DFT results

## orthorhombic Cs4Ag2AsBi (space group Amm2, no. 38)
vdW-DF-cx results
hole mass (harmonic mean over directions): 1.265 m_e

## α-magnesium pyrovanadate (space group P2_1/c, no. 14), [010] axis strained uniaxially by -2%
r²SCANh results
volume: 11.5 Å³ per atom
measured: unstrained Mg2V2O7 (P21/c): volume = 11.74 Å³/atom (diffraction)

## H4CoNBr3 (space group P63)
PET-OMat-S (machine-learned potential) results
volume: 16.8 Å³ per atom

## tetragonal Bi3Se3O2 (space group I4/mmm, no. 139), external pressure of 6 GPa
HSE06+D3(BJ) results
computed band gap: 0.66 eV

## CrPS4, sheet
LDA results
electron affinity: 5.05 eV

## cubic Cr3Sn (space group Pm-3n, no. 223)
r²SCAN results
density: 8.479 g/cm³
mean distance to the nearest neighbour: 2.448 Å
lattice constant a: 4.756 Å
mean distance from the Cr site to its 14 nearest neighbours: 2.764 Å

## COS (space group R3m), at 1 GPa
HSE06+D3 results
computed band gap: 5.95 eV

## orthorhombic ordered ScSe0.2S0.8 (space group Immm, no. 71), [100] axis strained uniaxially by -1.5%
r²SCAN+D3(BJ) results
density of states within about 0.2 eV of the Fermi level: 0.528 states/eV per atom
energy relative to the unstrained cell: 1.457 meV/atom
uniaxial stress, positive in tension: -1.722 GPa

## Zr4NiPdP2 (space group Pm)
PET-OMat-S (machine-learned potential) results
bulk modulus: 144 GPa

## Pd7GeSi6 (space group P4/mmm)
vdW-DF2 results
remark: doubtful: it includes the strain energy of another functional's geometry
formation energy: 0.16 eV per atom

## monoclinic XeC2O4F2 (space group C2/m, no. 12), external pressure of 0.5 GPa
r²SCAN+D3(BJ) results
mean electron effective mass: 2.04 electron masses

## rhombohedral CaCdC2O6 (space group R-3, no. 148), lattice fixed to that of CaMgC2O6
DD-r²SCANH results
computed band gap: 8.24 eV

## rhombohedral Rh4Sb4SeS3 (space group R3, no. 146), (0001) biaxial strain, ε = -1.5%
HSE06 results
computed smallest direct gap: 1.717 eV
hole mass (harmonic mean over directions): 0.329 m_e
energy relative to the unstrained cell: 7.581 meV/atom
mean in-plane stress, positive in tension: -4.285 GPa

## Zn7CuO8 (space group P4/mmm), +2% biaxial strain in the (110) plane, other dimensions held
HSE06 results
largest spin moment on one atom: 0.788 μB

## Ta4Mo3 (space group C2/m), +1% biaxial strain in the (001) plane
EAM (force field) results
volume: 17.1 Å³ per atom

## monoclinic PdFe2Te4 (space group C2/m, no. 12), +−+− spin arrangement
PBEsol results
computed band gap: 0.00 eV